DFT results

orthorhombic ZnPb$_{2}$S$_{3}$ [Immm] | LDA | incompressibility 71 GPa
cubic RuTa$_{7}$ [Im-3m] | HSE12s | incompressibility 219 GPa
orthorhombic Hg$_{3}$Au$_{4}$ [Immm] | PBEsol | incompressibility 121 GPa
VPd3 [Pm-3m] | MACE-MPA-0 (machine-learned potential) | incompressibility 177 GPa; vs lab value: VPd3 (I4/mmm): bulk modulus 180.3 GPa (ultrasonic sound velocities at 10 MHz)
tetragonal PtReHf$_{2}$ [P4/mmm] | PET-OMAD-S (machine-learned potential) | incompressibility 194 GPa
orthorhombic NiZnO$_{2}$ [Pmmm] | PET-OMat-S (machine-learned potential) | incompressibility 189 GPa
orthorhombic PtCs$_{2}$As$_{2}$ [Cmcm] | PBEsol | incompressibility 20 GPa
Fe4Pt3Ni [I4/mmm] | SevenNet-l3i5 (machine-learned potential) | incompressibility 184 GPa
tetragonal PdRhP [P4/nmm], fixed RhPdAs cell | r2SCAN | incompressibility 93 GPa
HfZr3S6Se2 [R-3m] | MACE-MPA-0+D3(BJ) (machine-learned potential) | incompressibility 49 GPa
NiAs-type scandium monotelluride | PBEsol | incompressibility 71 GPa
KMgAsO4 [I-4] | r2SCAN | incompressibility 44 GPa
cubic AlGaCuNi [F-43m] | HSE06 | incompressibility 146 GPa
rhombohedral Sr$_{2}$SI$_{2}$ [R-3m] | SevenNet-0+D3(BJ) (machine-learned potential) | incompressibility 19 GPa
ReNi7 [P-6m2] | PET-OMat-S (machine-learned potential) | incompressibility 230 GPa
cubic Cu$_{2}$Nb [Fd-3m] | HSE06 | incompressibility 160 GPa
Sb2S2Se [R3m] | rev-vdW-DF2 | incompressibility 38 GPa
rhombohedral NiPtZr$_{3}$Hf$_{3}$ [R3] | PET-OMat-S (machine-learned potential) | incompressibility 118 GPa
hexagonal Zr$_{2}$Te [P6$_{3}$/mmc] | r2SCAN | incompressibility 96 GPa
triclinic Co$_{4}$Fe$_{4}$SiGe$_{3}$ [P-1] | PET-OMat-S (machine-learned potential) | incompressibility 157 GPa
rhombohedral Ga$_{3}$In$_{3}$PAs$_{5}$ [R3] | MACE-MPA-0 (machine-learned potential) | incompressibility 55 GPa
tetragonal Al$_{4}$InN$_{4}$As [I-4] | PBEsol | incompressibility 149 GPa
Nb6FeRu [Pm-3] | r2SCAN | incompressibility 213 GPa
monoclinic IrGe [P2$_{1}$/c] | PET-OMat-S (machine-learned potential) | incompressibility 147 GPa
monoclinic SnThS$_{3}$ [P2$_{1}$/m] | r2SCAN | incompressibility 42 GPa
GdSn3 [Pm-3m] | r2SCAN (remark: not the ground state) | incompressibility 63 GPa
cubic silver tantalate [Pm-3m] | HSE06 | incompressibility 228 GPa
tetragonal Ni$_{4}$Y$_{2}$MgSi$_{3}$ [P-4m2] | PET-OMat-S (machine-learned potential) | incompressibility 121 GPa
tetragonal In$_{2}$NiIr$_{2}$CrTi$_{2}$ [P-4m2] | PET-OMat-S (machine-learned potential) | incompressibility 127 GPa
Sn [P43212] | r2SCAN | incompressibility 37 GPa; vs lab value: Sn (β, I41/amd): bulk modulus 55.081 GPa (isothermal)
tetragonal Sn$_{2}$CuLu [P4/nmm] | PET-OMAD-S (machine-learned potential) | incompressibility 69 GPa
tetragonal TiCdK$_{2}$O$_{4}$ [I-4] | MACE-MPA-0 (machine-learned potential) (remark: doubtful: it relaxed to a cell whose proportions differ from the given one's by over 8%) | incompressibility 40 GPa